Calculations on rutile stannic oxide with PBE0 yield a calculated direct band gap of 3.104 eV. Experimentally, it has a band gap of 3.7 eV (rutile, 0 K).
Calculations on rhombohedral TiSi4C5 (R3m, #160) with PET-OMat-S (machine-learned potential) yield a bulk modulus B of 192 GPa.
With PBE, we obtain for hexagonal Ni6BSi2 (P-62m, #189) a density of 7.482 g/cm^3, an average nearest-neighbour interatomic distance of 2.236 Å, a cell length a of 6.131 Å, a c-axis length of 2.857 Å and a mean first-shell distance at the Ni site of 2.421 Å. In experiments on it, a = 6.105, c = 2.895 Å (Fe2P type).
Calculations on PtCu (P3m1) (+1.5% biaxial strain in the (0001) plane) with r²SCAN yield a mean density of states in a window of roughly ±0.2 eV centred on EF of 0.540 states/eV per atom, a total energy per atom referenced to zero strain of 6.952 meV/atom and a half-trace of the in-plane stress tensor (compression negative) of 5.406 GPa.
With PBEsol, we obtain for monoclinic SnGe2SiO8 (Pm, #6) (-3% uniaxial strain along [010]) a calculated direct band gap of 1.957 eV.
Calculations on orthorhombic Ge2SeTe (Pmn21, #31) with r²SCAN yield a calculated energy band gap of 0.52 eV.
With LAK, we obtain for tetragonal HfTiN2 (P4/mmm, #123) a mean density of states in a window of roughly ±0.2 eV centred on EF of 0.409 states/eV per atom and a mean Fermi velocity ⟨vF⟩ of 7.412 10⁵ m/s.
With PBE, we obtain for monoclinic GeSiN2O (Cm, #8) (-3% uniaxial strain along [100]) a me* of 0.45 m_0.
Calculations on trigonal InAlN2 (P3m1, #156) with HSEsol yield a calculated direct band gap of 1.687 eV. In experiments on Al0.5In0.5N (alloy, wurtzite, P63mc), the optical gap is 2.56 eV (film, sputtered on sapphire, degenerate n-type 10^20-10^21 cm-3, Burstein-Moss shifted).
Calculations on hexagonal Ta3MnS6 (P63/mcm, #193) with LDA yield a formation enthalpy of -1.26 eV atom⁻¹.
Calculations on hexagonal tantalum phosphide (P-6m2, #187) (on the lattice of MoP) with LDA yield a mean density of states in a window of roughly ±0.2 eV centred on EF of 0.155 states/eV per atom and a mean Fermi velocity ⟨vF⟩ of 4.726 10⁵ m/s.
Calculations on orthorhombic ruthenium disulphide (Pnnm, #58) with SevenNet-l3i5 (machine-learned potential) yield a volume of 15.4 Å³/atom. In experiments on RuS2 (Pa-3), the volume is 14.72 Å³/atom (diffraction).
With PBE, we obtain for a sheet of lithium tetraiodogallate an ionisation energy of 5.86 eV.
Calculations on orthorhombic Mo3ReS8 (Pmm2, #25) (+0.5% uniaxial strain along [010]) with PBE+D3(BJ) yield a volume of 17.2 Å³/atom.
Calculations on hexagonal Ti4CoAlN2 (P-6m2, #187) (-1.5% uniaxial strain along [0001]) with r²SCAN yield a volume of 12.2 Å³/atom.
With r²SCAN, we obtain for transjordanite (dinickel phosphide) (-1.2% uniaxial strain along [0001]) (remark: doubtful) a total energy per atom referenced to zero strain of 0.626 meV/atom.